Computed values

Formula	Symmetry	System	Functional	Calculated minimum direct band gap [eV]	experiment
CaF2	Fm-3m	+2.4% biaxial strain in the (001) plane	DFT-PBE	7.271	unstrained CaF2 (Fm-3m): smallest direct gap 12.1 eV (far-UV reflectance)
Hf<sub>2</sub>TiSnS<sub>8</sub>	-	2D form, +0.5% in-plane uniaxial strain perpendicular to the shortest lattice vector	HSEsol	1.734	-